Computed values

compound; symmetry; case; theory; remark; result; lab value
hexagonal NbSi₂; -; -2.4% (0001) biaxial strain; DFT (PBEsol); -; "density of states within about 0.2 eV of the Fermi level 0.427 states/eV per atom; energy relative to the unstrained cell 24.58 meV/atom; mean in-plane stress, positive in tension -11.41 GPa"; -
rubidium cadmium hafnium telluride Rb₂CdHfTe₄; P6̄m2, #187; -; PET-OMat-S (machine-learned potential); -; "shear modulus (Hill average) 3.75 GPa; Young's modulus (Hill average) 10.38 GPa; elastic constant C11 29.95 GPa; elastic constant C12 27.20 GPa; elastic constant C13 6.79 GPa; elastic constant C33 13.81 GPa"; -
indium gallium arsenide In₂GaAs₃; Imm2, #44; -; PET-OMat-S (machine-learned potential); -; energy of formation -0.26 eV per atom; -
niobium molybdenum oxide NbMoO₄; C2/m, #12; -; DFT (r2SCAN); -; "shortest distance from Nb to its first shell of neighbours 1.929 Å; longest distance from Nb to its first shell of neighbours 2.080 Å"; -
indium gallium aluminum nitride InGa₃Al₂N₆; P3m1, #156; -; DFT (r2SCAN); -; theoretical smallest direct gap 1.516 eV; -
tungsten sulfide WS₂; P6₃/mmc, #194; +2.4% (0001) biaxial strain; DFT-LDA; -; theoretical band gap 0.72 eV; unstrained WS2 (layer-type, P63/mmc): band gap 1.35 eV
Hg₂AsCl; P3m1, #156; -; DFT (PBEsol); -; density of states within about 0.2 eV of the Fermi level 0.172 states/eV per atom; -
ordered Mg₀.₃₇₅Cd₀.₂₅Zn₀.₃₇₅O; P3m1, #156; uniaxial strain ∥ [11̄00]: -3%; DFT (PBE); -; "lattice constant a 3.292 Å; lattice constant c 22.01 Å; density 4.894 g/cm³; mean distance to the nearest neighbour 2.008 Å; shortest distance from O to its first shell of neighbours 1.975 Å; longest distance from O to its first shell of neighbours 2.229 Å"; -
ordered KTa₀.₅Nb₀.₅O₃; P4/mmm, #123; sheared by +1.8% between the [001] and [100] axes; DFT (PBE); doubtful; hole mass (harmonic mean over directions) 1.435 m_e; -
TaSiC₂; Pm, #6; -1% (001) biaxial strain; DFT-LDA; -; "density of states within about 0.4 eV of the Fermi level 0.279 states/eV per atom; energy relative to the unstrained cell 3.524 meV/atom; mean in-plane stress, positive in tension -4.271 GPa"; -
niobium carbide Nb₂C; P3̄m1, #164; uniaxial strain ∥ [112̄0]: +1.5%; DFT (r2SCAN); -; density of states within about 0.2 eV of the Fermi level 0.372 states/eV per atom; -
BaIn₂ intermetallic; P4/nmm, #129; uniaxial strain ∥ [110]: -1.5%; DFT (PBEsol); -; density 6.172 g/cm³; -
ordered Ta₀.₈Nb₀.₂C; P6̄m2, #187; with the lattice vectors of Ta₄NbN₅; DFT (PBEsol); -; "elastic constant C33 876.3 GPa; elastic constant C44 109.4 GPa; Poisson's ratio (Hill average) 0.310; longitudinal speed of sound in a polycrystal 6.673 km/s; transverse speed of sound in a polycrystal 3.503 km/s; elastic Debye temperature 530.4 K"; -
Pb2CuCdO4; P4/mmm; at 6 GPa; LDA+U; -; density of states within about 0.2 eV of the Fermi level 0.102 states/eV per atom; -
tantalum niobium tungsten oxide Ta₂NbWO₈; C2/m, #12; -; DFT (PBE); -; "shortest distance from Nb to its first shell of neighbours 2.033 Å; longest distance from Nb to its first shell of neighbours 2.104 Å"; -
PdNiGe2; Pmn21; +0.75% biaxial strain in the (001) plane; PET-OMat-S (machine-learned potential); -; volume 15.3 Å³ per atom; -
lanthanum iron aluminum oxide La₂FeAlO₆; P4/mmm, #123; -; DFT-LDA; doubtful; spin polarisation near the Fermi level -77.62 %; -
hcp Al; P63/mmc; -; DFT (PBE); -; volume 16.6 Å³ per atom; Al (Fm-3m): volume 16.41 Å³/atom (diffraction)
molybdenum selenide MoSe₂; -; two-dimensional structure; DFT (PBE); -; "lattice constant a 3.318 Å; mean distance to the nearest neighbour 2.541 Å; height between the outermost atoms 3.339 Å"; -
TiMg₂GeO₆; R3, #146; uniaxial strain ∥ [0001]: +1.6%; DFT-LDA; -; hole mass (harmonic mean over directions) 1.431 m_e; -
indium silver oxide In₃Ag₅O₄; Cmmm, #65; -; TPSS; -; density of states within about 0.4 eV of the Fermi level 0.171 states/eV per atom; -
ZrPt2NiSi4; Pm; -; DFT (r2SCAN); doubtful: it includes the strain energy of another functional's geometry; energy of formation -0.48 eV per atom; -
rock-salt NbC; Fm-3m; +2.4% biaxial strain in the (001) plane; DFT (PBEsol); -; "density of states within about 0.2 eV of the Fermi level 0.380 states/eV per atom; mean Fermi velocity 7.888 10⁵ m/s; energy relative to the unstrained cell 28.65 meV/atom; mean in-plane stress, positive in tension 16.72 GPa"; -
gold cadmium silicide AuCdSi; Fmmm, #69; -; DFT (PBEsol); -; "density 10.16 g/cm³; mean distance to the nearest neighbour 2.675 Å; lattice constant a 5.580 Å; lattice constant b 8.271 Å; lattice constant c 9.564 Å; mean distance from the Au site to its 10 nearest neighbours 2.792 Å"; -